Calculations on a neutral Mg-on-Pb antisite (site 1 of 2) in MgPb4Se5 [C2/m] (30-atom cell) with LAK yield a theoretical widest gap near the Fermi level of 1.374 eV and a theoretical gap between filled and empty levels of 1.374 eV.

Calculations on β-Mn3Al9Si with AM05 (remark: doubtful: the moment doesn't fit the electron count, so bands are partly filled on this k-mesh) yield a largest spin moment on one atom of 1.138 μB.

Calculations on a neutral Ga-on-Au antisite (site 4 of 4) in MgAu8Ga2 [P-1] (33-atom cell, from the pure elements) with MS-B86bl (remark: doubtful: it includes the strain energy of another functional's geometry) yield a formation energy of 0.1 eV.

Calculations on tantalum replacing germanium (site 2 of 3) in IrGe4 [P3121] (1 in 24) with GGA-PBEsol yield a density of states within about 0.4 eV of the Fermi level of 0.254 states/eV per atom.

Calculations on the (1 1 1) facet of Rb2WBr6 [Fm-3m] (17.9 Å film) with MS-PBEl (remark: doubtful: it includes the strain energy of another functional's geometry) yield a surface energy of 0.0 J/m2.

Calculations on the (0 1 0) facet of thallium(III) selenide (Tl2Se3) [C2/c] (9.4 Å film) with GGA-PBEsol yield an ionization potential of 4.6 eV.

With r²SCAN+rVV10, we obtain for the (10-10) facet of HfCoAl [P-62m] (17.7 Å film) a theoretical band gap of 0.0 eV.

Calculations on a neutral missing niobium atom in CaNb2Ir2 [I4/mmm] (25-atom cell) with GGA-PBEsol yield a density of states within about 0.4 eV of the Fermi level of 0.576 states/eV per atom.

With r²SCAN, we obtain for the (1 0 1) facet of PdNiSn4 [P4/mmm] (14.6 Å film) a surface energy of 0.6 J/m2.

With MS1, we obtain for nitrogen replacing phosphorus (next to 3 Nb and 3 Ta) in TaNbMoP3 [P3m1] (1 in 12) a density of states within about 0.4 eV of the Fermi level of 0.343 states/eV per atom.

Calculations on the (1 0 0) facet of AgMnO2 [C2/m] (10.7 Å film) with HSE (remark: not the ground state) yield an electron affinity of 3.7 eV.

With WC, we obtain for the (0 0 1) facet of HfIn2 [I41/amd] (13.4 Å film) a work function of 3.8 eV.

With GGA-PBEsol, we obtain for zinc replacing vanadium in B2 VRu [Pm-3m] (1 in 16) a density of states within about 0.4 eV of the Fermi level of 1.342 states/eV per atom.

Calculations on Ta3Ru2Al [P4/mmm] with OFR2 yield a density of states within about 0.2 eV of the Fermi level of 0.656 states/eV per atom.

Calculations on gold replacing indium in TlSe-type In0.5Ga0.5Te [I4/mcm] (25% Au) with LDA yield a theoretical gap between filled and empty levels of 0.000 eV.

Calculations on w-aluminum nitride with TPSS yield a volume of 11 Å³/atom. In the lab, it shows a volume of 10.43 Å³/atom (diffraction).